SCAN gives beryllium telluride in F-43m a calculated lowest direct bandgap of 3.981 eV. When BeTe (F-43m) is measured, the smallest direct gap is 4.1 eV (298 K).

HSE06@PBE gives ordered ZnS0.5Se0.5 in P3m1 ((0001)-plane biaxial strain: -3%) a calculated lowest direct bandgap of 2.498 eV.

HSE06@PBE gives ordered W0.25Mo0.75Te2 in Pmm2 ((010)-plane biaxial strain: +0.8%) a calculated lowest direct bandgap of 1.314 eV.

LDA gives ZnMg2O3 in P-3m1 ((0001)-plane biaxial strain: -1.2%) a calculated lowest direct bandgap of 3.518 eV.

GW (G0W0 from PBE) predicts that inverse perovskite LiSrH3 in Pm-3m has a calculated lowest direct bandgap of 4.683 eV.

HSE06 gives ordered Ga0.4Al0.6P in I-4m2 (under an applied pressure of 1.5 GPa) a calculated lowest direct bandgap of 2.314 eV.

GW (G0W0 from PBEsol) predicts that aluminum phosphide in F-43m (in the unit cell of AlAs) has a calculated lowest direct bandgap of 2.920 eV. As measured, unstrained AlP (F-43m) has a smallest direct gap of 3.6 eV (298 K, at zone centre).

optB88-vdW gives sodium lanthanum titanate in P4/mmm a calculated lowest direct bandgap of 2.140 eV.

B3LYP predicts that SbBN2 in C2/m (+2.4% equibiaxial strain in (100), other strain components zero) has a calculated lowest direct bandgap of 1.942 eV.

PBEsol predicts that rock-salt CsCl in Fm-3m has a calculated lowest direct bandgap of 4.814 eV. When CsCl (Pm-3m) is measured, the band gap is 8.3 eV.

PBE0@PBE gives ordered Sn0.25Si0.75C in P-43m ((111)-plane biaxial strain: -1%) a calculated lowest direct bandgap of 3.121 eV.

HSE06@PBE gives CdIn2Se4 in I-42m (+1.2% biaxial strain in the (001) plane) a calculated lowest direct bandgap of 1.468 eV. Experimentally, unstrained CdIn2Se4 (β) has a smallest direct gap of 1.49 eV (300 K, unpolarized, absorption).

PBEsol+D3 gives Mg2CdZnO4 in Pm (+0.8% biaxial strain in the (001) plane) a calculated lowest direct bandgap of 1.182 eV.

PBE predicts that SrCu2O2 in I41/amd (+3% biaxial strain in the (001) plane, other dimensions held) has a calculated lowest direct bandgap of 1.670 eV. Measurements on unstrained SrCu2O2 (tetragonal, I41/amd) find an optical gap of 3.3 eV (direct, approximate).

PBE gives lithium metasilicate in Cmc21 ((100)-plane biaxial strain: -1.6%) a calculated lowest direct bandgap of 5.988 eV.

LDA gives GaScYN3 in Imm2 (in the unit cell of YScInN3) a calculated lowest direct bandgap of 1.361 eV.

PBE0@PBE predicts that CaSrHf2O6 in P4/mmm has a calculated lowest direct bandgap of 6.360 eV.

SCAN gives GaBNP in P3m1 (under an applied pressure of 5 GPa) a calculated lowest direct bandgap of 0.860 eV.

PBE gives silica in Pna21 (applied [100]–[010] shear of +1.5%) a calculated lowest direct bandgap of 5.656 eV. In experiments on unstrained SiO2 (P42/mnm), the optical gap is 8.75 eV (single crystal, 290 K, optical absorption threshold).

PBE predicts that YAH (yttrium orthoaluminate) (uniaxial ε_[1-100] = -2.4%, ε_⊥ = 0) has a calculated lowest direct bandgap of 4.223 eV.

HSE06 gives ordered Hf0.5Ti0.5O2 in I-4m2 (under uniaxial strain of +3% in the [001] direction) a calculated lowest direct bandgap of 4.050 eV.

GW (G0W0 from PBE) gives titanium orthosilicate in Cmmm (+1.6% equibiaxial strain in (010), other strain components zero) a calculated lowest direct bandgap of 2.740 eV.

LAK gives TiPbO2S in P4/mmm a calculated lowest direct bandgap of 0.737 eV.

LDA predicts that cubic cadmium telluride in F-43m (+3% equibiaxial strain in (111), other strain components zero) has a calculated lowest direct bandgap of 0.294 eV. In experiments on unstrained CdTe (F-43m), the band gap is 1.47 eV (direct).

PBEsol predicts that lead tellurite in P21/m (under uniaxial strain of +1% in the [010] direction) has a calculated lowest direct bandgap of 2.120 eV.

HSE06@PBE gives cadmium selenite in Pnma (applied [010]–[100] shear of +1.12%) a calculated lowest direct bandgap of 4.733 eV.

HSE06 gives ordered Zn0.5Cd0.5Se in P3m1 a calculated lowest direct bandgap of 1.666 eV. In experiments on Zn0.5Cd0.5Se (alloy, F-43m), the band gap is 2.1 eV (experimental value quoted from Adachi's 2009 compilation).

HSE06@PBE gives Zn3S2Se in C222 (+1.2% uniaxial strain along [010]) a calculated lowest direct bandgap of 1.915 eV.

HSE06 gives aluminum antimonide in F-43m a calculated lowest direct bandgap of 2.361 eV. In the lab, it shows a smallest direct gap of 2.3 eV.

HSE06@PBE predicts that hafnium silicate in I41/a (in the unit cell of HfGeO4) has a calculated lowest direct bandgap of 6.786 eV.

HSEsol predicts that ordered Cd0.5Zn0.5Te in P3m1 has a calculated lowest direct bandgap of 1.538 eV.

PBE0 predicts that Cu2InGaO4 in P-6m2 (+1.5% uniaxial strain along [0001], other dimensions held) has a calculated lowest direct bandgap of 3.288 eV.